First-principles data

According to PET-OMat-S (machine-learned potential), trigonal Zn4SSe2Te in No. 156 (remark: without LO-TO splitting) has a highest phonon wavenumber at q = 0 (without LO–TO splitting) of 295 1/cm.

As measured, HgS (P3121) has a highest zone-centre phonon of 342 cm⁻¹ (Raman and infrared spectroscopy). At the Stillinger-Weber (force field) level, hexagonal HgS in No. 186 (remark: without LO-TO splitting) shows a highest phonon wavenumber at q = 0 (without LO–TO splitting) of 349 1/cm.

At the PBEsol level, tetragonal Co2PtPdSi2 in No. 99 (uniaxially strained by +1.5% along [110]) (remark: without LO-TO splitting) shows a highest phonon wavenumber at q = 0 (without LO–TO splitting) of 434 1/cm.

According to HSE06, tetragonal TaAu6Al in No. 123 (remark: without LO-TO splitting) has a highest phonon wavenumber at q = 0 (without LO–TO splitting) of 236 1/cm.

According to GFN1-xTB (tight binding), rhombohedral In5NP2As2 in No. 160 (under 2 GPa pressure) (remark: without LO-TO splitting) has a highest phonon wavenumber at q = 0 (without LO–TO splitting) of 454 1/cm.

According to PBEsol, trigonal YAgTe2 in No. 164 (remark: without LO-TO splitting) has a highest phonon wavenumber at q = 0 (without LO–TO splitting) of 179 1/cm.

According to rVV10, AlInSi2S6 in Cm (+2.4% uniaxial strain along [100], other dimensions held) (remark: without LO-TO splitting) has a highest phonon wavenumber at q = 0 (without LO–TO splitting) of 550 1/cm.

According to PET-OMAD-S (machine-learned potential), cubic MgScZnSn in No. 216 (remark: without LO-TO splitting) has a highest phonon wavenumber at q = 0 (without LO–TO splitting) of 210 1/cm.

At the PET-OMAD-S (machine-learned potential) level, tetragonal Si3CGe2 in No. 119 (uniaxial [110] strain of -3.6%, laterally clamped) (remark: without LO-TO splitting) shows a highest phonon wavenumber at q = 0 (without LO–TO splitting) of 597 1/cm.

According to PBEsol, tetragonal Mg2SeTe in No. 123 (remark: without LO-TO splitting) has a highest phonon wavenumber at q = 0 (without LO–TO splitting) of 245 1/cm.

According to LDA+U, trigonal CdZrSeO6 in No. 149 (lattice fixed to that of CdTiSeO6) (remark: without LO-TO splitting) has a highest phonon wavenumber at q = 0 (without LO–TO splitting) of 738 1/cm.

According to HSE06, monoclinic LaLuTa2O8 in No. 5 (remark: without LO-TO splitting) has a highest phonon wavenumber at q = 0 (without LO–TO splitting) of 825 1/cm.

At the PBEsol level, tetragonal BaZn2GeAl in No. 107 (remark: without LO-TO splitting) shows a highest phonon wavenumber at q = 0 (without LO–TO splitting) of 277 1/cm.

In the lab, CsN3 (I4/mcm) shows a highest zone-centre phonon of 2022 cm⁻¹ (azide antisymmetric stretch (nu3), infrared active). At the PBEsol level, rhombohedral CsN3 in No. 166 (remark: without LO-TO splitting) shows a highest phonon wavenumber at q = 0 (without LO–TO splitting) of 2168 1/cm.

According to SevenNet-0 (machine-learned potential), Hg2Zn4S3Se3 in P3m1 (remark: without LO-TO splitting) has a highest phonon wavenumber at q = 0 (without LO–TO splitting) of 291 1/cm.

According to r2SCAN, InGa3AlSb5 in R3m (+1% biaxial strain in the (0001) plane) (remark: without LO-TO splitting) has a highest phonon wavenumber at q = 0 (without LO–TO splitting) of 318 1/cm.

At the MACE-MPA-0 (machine-learned potential) level, Mo2N in R-3m (at 8 GPa) (remark: without LO-TO splitting) shows a highest phonon wavenumber at q = 0 (without LO–TO splitting) of 524 1/cm.

According to PET-OMAD-S (machine-learned potential), Mn in R-3m (-2% biaxial strain in the (0001) plane) (remark: without LO-TO splitting) has a highest phonon wavenumber at q = 0 (without LO–TO splitting) of 288 1/cm.

As measured, unstrained InSe (gamma (layered), R3m) has a highest zone-centre phonon of 227 cm⁻¹ (Raman). According to r2SCAN+D3(BJ), γ-InSe (biaxially strained by +2.4% in the (0001) plane, cell otherwise fixed) (remark: without LO-TO splitting) has a highest phonon wavenumber at q = 0 (without LO–TO splitting) of 218 1/cm.

According to r2SCAN, tetragonal SnSi5 in No. 119 (remark: without LO-TO splitting) has a highest phonon wavenumber at q = 0 (without LO–TO splitting) of 483 1/cm.

At the PBEsol level, GaAl3P2Sb2 in R3m (+1.2% shear strain between [11-20] and [1-100]) (remark: without LO-TO splitting) shows a highest phonon wavenumber at q = 0 (without LO–TO splitting) of 425 1/cm.

At the r2SCAN level, monoclinic Ba2AuIn3 in No. 8 (under biaxial strain of -1.5% in the (001) plane) (remark: without LO-TO splitting) shows a highest phonon wavenumber at q = 0 (without LO–TO splitting) of 147 1/cm.

As measured, ZnO (P63mc) has a highest zone-centre phonon of 552 cm⁻¹ (the silent B1 mode, at 10 K, by inelastic neutron scattering, on a single crystal). At the rigid-ion Morse (force field) level, ZnO (remark: without LO-TO splitting) shows a highest phonon wavenumber at q = 0 (without LO–TO splitting) of 658 1/cm.

At the PET-MAD-S 1.6 (machine-learned potential) level, Ga3Al3P4As2 in Pmm2 (remark: without LO-TO splitting) shows a highest phonon wavenumber at q = 0 (without LO–TO splitting) of 447 1/cm.

At the PBEsol level, orthorhombic ScGaAl2N4 in No. 65 (under biaxial strain of -1% in the (100) plane) (remark: without LO-TO splitting) shows a highest phonon wavenumber at q = 0 (without LO–TO splitting) of 751 1/cm.

According to GAM, tetragonal YPt2NiB in No. 123 (remark: without LO-TO splitting) has a highest phonon wavenumber at q = 0 (without LO–TO splitting) of 538 1/cm.

As measured, unstrained Cu2CdGeSe4 (Pmn21) has a highest zone-centre phonon of 277 cm⁻¹ (powder, 295 K, micro-Raman). According to PET-OMAD-S (machine-learned potential), stannite Cu2CdGeSe4 in I-42m (-3.6% biaxial strain in the (001) plane, other dimensions held) (remark: without LO-TO splitting) has a highest phonon wavenumber at q = 0 (without LO–TO splitting) of 291 1/cm.

At the r2SCAN level, orthorhombic BaCaCdO3 in No. 63 (remark: without LO-TO splitting) shows a highest phonon wavenumber at q = 0 (without LO–TO splitting) of 573 1/cm.

At the PBEsol level, hexagonal CsBeAs in No. 187 (remark: without LO-TO splitting) shows a highest phonon wavenumber at q = 0 (without LO–TO splitting) of 523 1/cm.

At the PBEsol level, orthorhombic Mn2Co3Al in No. 65 (biaxially strained by +2.25% in the (100) plane, cell otherwise fixed) (remark: without LO-TO splitting) shows a highest phonon wavenumber at q = 0 (without LO–TO splitting) of 366 1/cm.

As measured, CaMoO4 (I41/a) has a highest zone-centre phonon of 880 cm⁻¹ (scheelite, powder, Raman). At the r2SCAN level, scheelite-type CaMoO4 in I41/a (remark: without LO-TO splitting) shows a highest phonon wavenumber at q = 0 (without LO–TO splitting) of 895 1/cm.

According to PBEsol, Rb2Li4PSb in Pmm2 (on the lattice of Cs2Li4PSb) (remark: without LO-TO splitting) has a highest phonon wavenumber at q = 0 (without LO–TO splitting) of 434 1/cm.